WTe2, sheet, -1.6% biaxial strain in its plane | PBEsol | mean distance to the nearest neighbour 2.724 Å | height between the outermost atoms 4.206 Å | shortest distance from W to its first shell of neighbours 2.694 Å | longest distance from W to its first shell of neighbours 2.791 Å
CoZnO2 in P3m1 | rigid-ion Morse (force field) (remark: not the ground state) | bulk modulus 133 GPa
Sr2ZrNbO6 in No. 123 | PBE | lowest optical phonon at the zone centre (negative if imaginary) -133.5 cm⁻¹
HfZrVSe6 in No. 156 | PBE+D3(BJ) | density of states within about 0.2 eV of the Fermi level 0.321 states/eV per atom | spin polarisation near the Fermi level 57.87 % | largest spin moment on one atom 1.279 μB
Zn6S3SeTe2 in No. 156 | r2SCAN+D3(BJ) | calculated band gap 1.0 eV
Cs2PbCdBr6 in Pmm2, +2.4% uniaxial strain along [010] | LDA | lattice constant a 5.581 Å | lattice constant b 11.28 Å | lattice constant c 5.619 Å | density 5.001 g/cm³ | mean distance to the nearest neighbour 2.956 Å | shortest distance from Pb to its first shell of neighbours 2.791 Å
CaMg2Bi2 in No. 164, [0001] axis strained uniaxially by -1.5% | r2SCAN | volume 30 Å³/atom; vs measured: unstrained CaMg2Bi2 (P-3m1): volume = 29.76 Å³/atom (diffraction)
cubic BTO in No. 221, uniaxially strained by +2% along [111], zero transverse strain | PBEsol | energy relative to the unstrained cell 5.129 meV/atom | uniaxial stress, positive in tension 6.608 GPa
pyrite-type titanium dioxide in No. 205 | GFN1-xTB (tight binding) | longitudinal speed of sound in a polycrystal 6.877 km/s | transverse speed of sound in a polycrystal 3.551 km/s | elastic Debye temperature 578.7 K; vs measured: TiO2 (phase not stated): transverse speed of sound = 5.13 km/s (298 K), Debye temperature = 760 K (limit as T approaches 0 K); TiO2 (rutile, P42/mnm): longitudinal speed of sound = 9.27 km/s (polycrystal)
Re6CdGeC2 in No. 123 | PET-OMat-S (machine-learned potential) (remark: without LO-TO splitting) | highest zone-center phonon frequency 815 cm-1
W2MoReS8 in No. 187, strained +3% in shear between [1-100] and [0001] | r2SCAN | calculated band gap 0.0 eV
ordered Ga0.5In1.5O3 in No. 6, uniaxially strained by +3% along [100], zero transverse strain | optB88-vdW | mean electron effective mass 0.14 m_e